Hf2Au6Ga (space group C2/m) / r2SCAN / computed band gap with spin-orbit coupling 0.00 eV
hexagonal WMoSeS3 (space group P-6m2) / r2SCAN+rVV10 / mean electron effective mass 0.67 electron masses
monoclinic Na2Fe3(PO4)3 (space group C2/c) / r2SCAN+U shifted to the HSE06 gap / refractive index at long wavelengths 2.06 / electronic permittivity 4.23 / refractive index at 589 nm 1.61 / birefringence at long wavelengths 0.478 / birefringence at 589 nm 0.306 / onset of direct absorption at 1 per μm 1.10 eV
monoclinic NaAc2InTe4 (space group P2/m) / r2SCAN+rVV10 shifted to the HSE06 gap / refractive index at long wavelengths 2.75 / electronic permittivity 7.57 / refractive index at 589 nm 3.19 / birefringence at long wavelengths 0.052 / birefringence at 589 nm 0.060 / onset of direct absorption at 1 per μm 2.02 eV
ε-iron oxyhydroxide / r2SCAN+U / gap slope with pressure -12.2 meV/GPa / computed gap slope with log volume 1.75 eV / computed least direct gap slope with log volume 1.86 eV / log moment slope with log volume 0.06 / hydrostatic bulk modulus 144 GPa [experiment: bulk modulus = 135 GPa (synchrotron X-ray diffraction)]
rhombohedral Sr7CaMnTi7O24 (space group R3m) / r2SCAN+U / mean electron effective mass 1.70 electron masses
orthorhombic Zr3TiIn2 (space group Cmmm) / r2SCAN / absorption of a small sphere in water (400 to 700 nm) 15 μm²/μm³ / absorption of a small sphere in water (700 to 1350 nm) 4.3 μm²/μm³
orthorhombic NbCoB2 (space group Pnma) / r2SCAN / formation energy -0.60 eV per atom
NbIr (space group P21/m) / r2SCAN / volume 16.1 Å³ per atom [experiment: NbIr (P4/mmm): volume = 15.67 Å³/atom (diffraction)]
C6H6BrCuNO4 (space group P21/c) / r2SCAN+rVV10 / electrons per atom (filled shells, N 2p) 2.2 / band centre from the valence band top (filled shells, N 2p) -7.19 eV / electrons per atom (filled shells, H 1s) 0.5 / band centre from the valence band top (filled shells, H 1s) -6.68 eV / electrons per atom (filled shells, Cu 3d) 9.3 / band centre from the valence band top (filled shells, Cu 3d) -2.11 eV
hexagonal Dy3CuGeSe7 (space group P6_3) / HSE06 (remark: 4f levels left out) / computed least direct gap 2.04 eV
trigonal Ba3NiRuIrO9 (space group P-3m1) / r2SCAN+U / magnetisation 0.057 T / spin polarisation at Fermi level 100 %
tetragonal Ni15GaSi4 (space group P4/mmm) / r2SCAN / plasma frequency 1.91 eV / rms Fermi velocity 1.66 ×10⁵ m/s / resistivity times mean free path 27.2 ×10⁻¹⁶ Ω m² / lowest plasma frequency 1.74 eV / highest plasma frequency 1.99 eV / resistivity times mean free path along best axis 23.7 ×10⁻¹⁶ Ω m²
rhombohedral Ba8Te4Se3S (space group R-3m) / r2SCAN+rVV10 / mean Bader basin volume (Ba) 29.1 Å³ / mean Bader basin volume (Te) 54.0 Å³ / mean Bader basin volume (Se) 44.7 Å³ / mean Bader basin volume (S) 41.2 Å³
ScRhP (space group P-62m) / r2SCAN / unscreened plasma energy of free electrons 2.93 eV / least unscreened plasma energy over polarisations 2.22 eV / lowest plasmon 18.88 eV / sunlight absorbed by an opaque piece 53 % / daylight through a 10 nm film 30 % / width of hyperbolic range 0.00 eV
monoclinic Fe5Co2 (space group C2/m) / r2SCAN / states at the Fermi level 0.38 per eV per atom